Computed values

| crystal | symmetry | case | functional | remark | average volume per atom [Å3/atom] | lab value |
|---|---|---|---|---|---|---|
| CuCoZr4 | Cmmm | - | r2SCAN meta-GGA | - | 19 | - |
| ScRhCoCd | Imm2 | - | r2SCAN meta-GGA | doubtful | 16 | - |
| ordered In1.5Al0.5AsBi | Fmm2 | - | PET-OMAD-S (machine-learned potential) | - | 31 | - |
| Sr2CoCu | R3m | - | DFT (PBEsol) | - | 28 | - |
| Zn3BeTe4 | I-42m | -2% biaxial strain in the (001) plane | PET-OMAD-S+D3(BJ) (machine-learned potential) | - | 25 | - |
| HfRhCo4 | F-43m | - | MACE-MPA-0 (machine-learned potential) | - | 13 | - |
| wurtzite MgTe | P63mc | +3% biaxial strain in the (0001) plane | LAK | - | 36 | unstrained MgTe (P63mc): volume 32.42 Å³/atom (diffraction) |
| WPt5 | P-62m | at 1.5 GPa | EAM (force field) | - | 16 | - |
| Al3HgZn2Sc6 | Cmmm | - | DFT (PBEsol) | - | 19 | - |
| AlPt2TiCa | I-4m2 | - | HISS | - | 19 | - |
| In3Sc4N7 | R3m | -3% uniaxial strain along [0001] | BEEF-vdW | - | 12 | - |
| RuO4 | I-42m | at 1.5 GPa | vdW-DF-C09 | - | 14 | - |
| NiAg3 | C2/m | - | EAM (force field) | - | 16 | - |
| SnHfS4 | C2/m | - | HSE06+D3(BJ) | - | 22 | - |
| Al2CuNiZn2Ti2 | P-4m2 | - | HSE06 hybrid DFT | - | 14 | - |
| zinc-blende BeS | F-43m | -3% biaxial strain in the (001) plane | r2SCAN meta-GGA | - | 14 | - |
| ordered Hf0.5Ti0.5Au | P4mm | -2.25% biaxial strain in the (001) plane | optB88-vdW | - | 18 | - |
| ordered La3As1.5P0.5 | Cm | +1% uniaxial strain along [100] | SevenNet-0 (machine-learned potential) | - | 33 | - |
| HfCl3Br | Pmn21 | - | r2SCAN+D3(BJ) | - | 33 | - |
| TaSi4C3Ge2 | Cm | - | HSE06 hybrid DFT | - | 14 | - |
| LiO | P42/mnm | at 6 GPa | r2SCAN-L | - | 9 | LiO (P63/mmc) at ambient pressure: volume 8.47 Å³/atom (diffraction) |
| CN6O | Pnma | at 4 GPa | rVV10 | - | 11 | CN6O (Pnma) at ambient pressure: volume 13.58 Å³/atom (150 K, diffraction) |
| Nb2CrCN2 | Immm | -1.5% biaxial strain in the (010) plane | DFT (PBEsol) | - | 10 | - |
| PtHfS3Te | P3m1 | - | r2SCAN+D3(BJ) | - | 23 | - |
| Nb3V2Cr | Cmmm | +3.6% biaxial strain in the (001) plane | HSEsol | - | 15 | - |
| CdZnSe2 | R3m | -1% biaxial strain in the (0001) plane | DFT (PBEsol) | - | 25 | - |
| ThCs2Br5I | I4mm | - | r2SCAN meta-GGA | - | 42 | - |
| pseudocubic Si3P4 | P-43m | +1.5% biaxial strain in the (110) plane | DFT (PBEsol) | - | 19 | - |
| ordered Ba0.25Sr0.25Ca0.5NiSi | I4mm | - | HISS+SOC | - | 23 | - |
| Mo3TaSe7Te | P3m1 | at 3 GPa | rVV10 | - | 21 | - |
| W3Ti2TaC3 | P3m1 | - | DFT (PBEsol) | - | 13 | - |
| HgAg2SiSTe3 | Cm | - | HSE06 hybrid DFT | - | 30 | - |